Formula; Symmetry; System; Functional; Result; experiment
monoclinic zinc metavanadate (ZnV₂O₆); C2, No. 5; -2% [100] uniaxial strain; HSE06; calculated minimum direct energy gap 4.086 eV; unstrained ZnV2O6 (C2/m): smallest direct gap = 2.6 eV (powder, diffuse reflectance)
Mn2TiS4; Cm; -; WC; "electronic DOS in a window of about ±0.2 eV centered on the Fermi energy 0.619 states/eV per atom; electron spin polarization in an energy window around EF -0.40 %; highest spin moment of any atom 4.200 μ_B"; -
cubic KScHfTiO₆; F4̄3m, No. 216; -; LDA; hole effective mass (harmonic mean over directions) 1.019 m_0; -
orthorhombic CoFe; Cmme, No. 67; applied [010]–[100] shear of +2.25%; EAM (force field); "strain energy per atom 2.312 meV atom⁻¹; shear stress τ 2.897 GPa"; -
rock-salt zirconium nitride; -; -; BEEF-vdW; "second-order elastic constant C33 527.4 GPa; second-order elastic constant C44 114.2 GPa; isotropic Poisson ratio (VRH) 0.248; polycrystalline longitudinal elastic wave velocity vl 7.848 km/s; speed of sound (shear waves, polycrystal) 4.543 km/s; ΘD (elastic) 652.2 K"; C44 = 138 GPa (rock salt), Poisson's ratio = 0.22 (sound velocity), Debye temperature = 515 K (calorimetric, heat capacity)
triclinic GaSeTe; P1, No. 1; -; LDA; hole effective mass (harmonic mean over directions) 0.234 m_0; -
Nb2Al; I4/mmm; -; OFR2; "electronic DOS in a window of about ±0.2 eV centered on the Fermi energy 1.068 states/eV per atom; average vF 2.668 10⁵ m/s"; -
urea (CH₄N₂O); P4̄2₁m, No. 113; pressure: 6 GPa; HISS; "calculated minimum direct energy gap 7.763 eV; hole effective mass (harmonic mean over directions) 3.967 m_0"; CH4N2O (P-421m) at ambient pressure: optical gap = 6.18 eV (optical data)
orthorhombic Ge₃SeTe₂; Pmmn, No. 59; -; HSE12; calculated minimum direct energy gap 0.851 eV; -
rhombohedral MgTi₂TaO₆; R3, No. 146; (0001) in-plane biaxial strain of +1.6%, no out-of-plane cell relaxation; r2SCAN; calculated band-gap energy 0.00 eV; -
monoclinic In₈AlGaP₆Sb₄; C2, No. 5; applied [100]–[010] shear of +1.5%; HSE03+SOC; calculated minimum direct energy gap 0.349 eV; -
orthorhombic NbAu₅; Cmmm, No. 65; (001) plane strained biaxially by +1%; PBEsol; "electronic DOS in a window of about ±0.2 eV centered on the Fermi energy 0.851 states/eV per atom; strain energy per atom 0.804 meV atom⁻¹; mean in-plane stress σ∥ (positive = tensile) 0.951 GPa"; -
tetragonal Mg₅Zr₄; I4/mmm, No. 139; -; TASK; electronic DOS in a window of about ±0.2 eV centered on the Fermi energy 0.505 states/eV per atom; -
Mo4Rh8Co3Ru; Cm; -; HSE06; calculated band-gap energy 0.00 eV; -
Pb5SnSe6; P-3m1; +3% uniaxial strain along [0001]; r2SCAN; volume 29.4 Å³ per atom; -
triclinic iodine trichloride (ICl₃); P1̄, No. 2; pressure: 1 GPa; HSE06+D3; volume 29.6 Å³ per atom; ICl3 (P-1) at ambient pressure: volume = 30.47 Å³/atom (diffraction)